| compound | space group | system | experimental value | method | remark | result |
|---|---|---|---|---|---|---|
| rock-salt MgO with 4 Be for Mg in 16 formula units | - | one quasi-random cell, (001) film at -2% biaxial strain, space group P1, pseudocubic axes a ≤ b | - | DFT-LDA | not checked against measurements | a 4.031 Å; lattice constant b 4.033 Å; c lattice parameter 4.200 Å; volume per formula unit 17.06 Å3; maximum deviation of the cell angles from 90° 1.3 ° |
| (Ti, C)-codoped zb-AlN (Ti on 4.17% of cation sites, C on 4.17% of anion sites) | - | σ = 0, single SQS configuration, Al46Ti2C2N46 | - | GGA-PBEsol | not checked against measurements | lattice constant a 4.393 Å |
| polar orthorhombic (Pca21) HfO2 with La on 12.5% of the cation sites, Ce on 6.25% of the cation sites and compensating vacancies on 3.12% of the O sites | - | stress-free, one quasi-random Hf26La4Ce2O62 cell | - | GGA-PBEsol | not checked against measurements; the polar phase is strongly distorted | lattice constant a 5.257 Å; b 5.146 Å; c-axis lattice constant 5.149 Å |
| YPdGa2 | Cmcm | axes a < c < b | - | r2SCAN meta-GGA | - | a 4.409 Å; lattice constant b 10.111 Å; c lattice constant 6.577 Å |
| polar o-Hf0.5Zr0.5O2 with 6.25% of the cations replaced by Al and 1.56% of the O sites left vacant as compensation | - | (111) film, equibiaxial strain 0%, one SQS realization, cell contents Hf15Zr15Al2O63 | - | r2SCAN+rVV10 | not checked against measurements | lattice constant a 5.244 Å; b 5.022 Å; c-axis lattice constant 5.043 Å |
| wurtzite ZnO with Be on 4.17% of the cation sites | - | stress-free, one quasi-random Zn46Be2O48 cell | - | r2SCAN+rVV10 | not checked against measurements | lattice constant a 3.201 Å; c-axis lattice constant 5.162 Å |
| a (110) superlattice of rock-salt SrO and BaO | - | 1 and 1 cation planes in turn, stress-free, space group P4mm, pseudocubic axes a ≤ b | - | DFT-LDA | not checked against measurements | a 5.240 Å; lattice constant b 5.240 Å; c lattice parameter 5.352 Å; volume per formula unit 36.74 Å3 |
| wurtzite Al0.75Sc0.25N with O on 6.25% of the anion sites and compensating vacancies on 2.08% of the cation sites | - | (0001) film at -3% biaxial strain, one quasi-random Al35Sc12N45O3 cell | - | DFT-LDA | not checked against measurements | lattice constant a 3.107 Å; c-axis lattice constant 5.093 Å |
| layered hexagonal Al0.83Sc0.17N alloyed with In (2.08% of the cation sublattice), flat layers imposed | - | σ = 0, single SQS configuration, Al39Sc8InN48 | - | DFT-LDA | not checked against measurements | lattice constant a 3.352 Å; c-axis lattice constant 4.189 Å |
| rocksalt-structured AlN with substitutional Si (6.25% of cation sites) and charge-compensating cation vacancies (2.08% of cation sites) | - | σ = 0, single SQS configuration, Al44Si3N48 | - | DFT-LDA | not checked against measurements | lattice constant a 4.001 Å |
| La3PbC | Pm-3m | - | - | r2SCAN meta-GGA | - | a 5.241 Å |
| rutile phase of TiO2 | - | (101) film at +3% biaxial strain, space group P1, the ideal rutile cell's axes | - | GGA-PBEsol | not checked against measurements | a 4.682 Å; lattice constant b 4.731 Å; c lattice parameter 2.923 Å; volume per formula unit 32.35 Å3; maximum deviation of the cell angles from 90° 2.3 ° |
| SnCa | Cmcm | c < a < b setting | a = 4.81, b = 11.54, c = 4.35 Å (base-centered orthorhombic Cmcm, single crystal, single-crystal X-ray diffraction, on the paper's own axes) | GGA-PBEsol | - | a 4.734 Å; lattice constant b 11.459 Å; c lattice constant 4.326 Å |
| Sr2TiO4 in the Ruddlesden-Popper structure with 2 substitutional Hf on the Ti sublattice per 4-formula-unit cell | - | lowest arrangement found, stress-free, space group P21/c, the ideal Ruddlesden-Popper cell's axes a ≤ b | - | GGA-PBEsol | not checked against measurements | a 3.989 Å; lattice constant b 3.989 Å; c lattice parameter 12.499 Å; volume per formula unit 99.47 Å3; mean interoctahedral B–X–B bond angle 173.9 ° |
| Pca2_1 HfO2:(La,Y) with 6.25% La and 6.25% Y on the cation sublattice and 3.12% charge-compensating V_O on the O sublattice | - | σ = 0, single SQS configuration, Hf28La2Y2O62 | - | r2SCAN+rVV10 | not checked against measurements | lattice constant a 5.240 Å; b 5.086 Å; c-axis lattice constant 5.128 Å |
| wurtzite GaN with Lu on 41.7% of the cation sites | - | stress-free, one quasi-random Ga28Lu20N48 cell | - | r2SCAN meta-GGA | not checked against measurements | lattice constant a 3.412 Å; c-axis lattice constant 5.304 Å |